{"formula": "Ni8CO", "sg": "P4/mmm", "xc": "PBEsol", "net spin moment [Bohr magnetons per atom]": 0.2}
{"formula": "chalcopyrite CuAlS2", "sg": "I-42d", "case": "+4.5% uniaxial strain along [100], other dimensions held", "xc": "PBE+D3(BJ)", "conduction-band effective mass [mₑ]": 0.19, "observed": "unstrained CuAlS2 (I-42d): electron mass 0.12 m_e (single crystal, exciton reflectivity analysis)"}
{"formula": "eta2-AlCu", "case": "uniaxial strain ε = +3% along [001]", "xc": "LDA", "average volume per atom [Å3/atom]": 13, "observed": "unstrained AlCu (C2/m): volume 14.03 Å³/atom (diffraction)"}
{"formula": "norsethite BaMgC2O6", "sg": "R-3c", "xc": "PBE0@PBE", "calculated minimum direct band gap [eV]": 7.318}
{"formula": "ordered Hf0.25Zr0.5Ti0.25O2", "sg": "Cm", "case": "uniaxial strain ε = +1.5% along [100]", "xc": "PBE", "average volume per atom [Å3/atom]": 14}
{"formula": "TaV2 Laves phase", "sg": "Fd-3m", "case": "uniaxial strain ε = -1% along [001]", "xc": "PBEsol", "lowest optical phonon frequency at Γ (imaginary shown as negative) [1/cm]": 155.2}
{"formula": "PbO (lead(II) oxide)", "case": "free-standing 2D crystal, +1% in-plane biaxial strain", "xc": "PBEsol", "IP [eV]": 4.6}
{"formula": "rhombohedral barium titanate", "sg": "R3m", "case": "uniaxial strain ε = +1.5% along [0001]", "xc": "SevenNet-0 (machine-learned potential)", "average volume per atom [Å3/atom]": 14, "observed": "unstrained BaTiO3 (R3m): volume 12.83 Å³/atom (diffraction)"}
{"formula": "SrFeCO2", "sg": "P4/mmm", "xc": "RPBE", "average volume per atom [Å3/atom]": 12}
{"formula": "SnSi5Ge6", "sg": "C2", "case": "uniaxial strain ε = +3% along [010]", "xc": "AM05", "average volume per atom [Å3/atom]": 23}
{"formula": "Mo9PtNiCu", "sg": "P4mm", "case": "+1.6% biaxial strain in the (001) plane", "xc": "PBEsol", "lattice parameter a [Å]": 3.937, "c-axis lattice parameter [Å]": 11.31, "density ρ [g/cm3]": 11.19, "mean nearest-neighbour (NN) spacing [Å]": 2.707, "shortest bond length from Cu to its first coordination sphere [Å]": 2.706, "distance from Cu to its farthest first-shell neighbor [Å]": 2.784}
{"formula": "Na2NiCl4", "sg": "I41/amd", "case": "+4.5% biaxial strain in the (001) plane", "xc": "PET-OMat-S (machine-learned potential)", "strain energy E_s [meV per atom]": 8.779, "average in-plane stress (tensile positive) [GPa]": 1.413}